{"formula": "YTe3", "sg": "Cmcm", "xc": "r2SCAN+rVV10", "ρ_calc [g/cm^3]": 6.53, "energy relative to competing phases [meV/atom]": -21, "cohesion energy [eV/atom]": 4.05, "N(E_F) [per eV per atom]": 0.20}
{"formula": "Sr2Pd4Zn5", "sg": "Fmmm", "xc": "r2SCAN", "bulk modulus K [GPa]": 77}
{"formula": "As1 Pd1 S1", "sg": "P213, No. 198", "experiment": "volume 17.56 Å³/atom (diffraction)", "xc": "r2SCAN", "volume [Å³/atom]": 17.9}
{"formula": "RbInO", "sg": "C2/m", "xc": "G0W0 with spin-orbit coupling", "theoretical electronic band gap [eV]": 1.82}
{"formula": "K4 Ni3 O6", "sg": "P1, No. 1", "xc": "r2SCAN+U", "shear modulus G [GPa]": 18, "Young modulus [GPa]": 48}
{"formula": "Cd3 Sn1 Te12 Zn8", "sg": "P1, No. 1", "xc": "HSEsol", "E_form [eV/atom]": -0.49}
{"formula": "Pb1 S3 Zr1", "sg": "Pnma, No. 62", "xc": "r2SCAN", "E_form [eV/atom]": -1.36}
{"formula": "ordered Mg0.2Zn0.8Te", "sg": "P3m1, No. 156", "case": "cobalt interstitial", "xc": "r2SCAN+rVV10", "difference in total cell magnetic moment (with minus without one interstitial Co atom) [μ_B]": 1}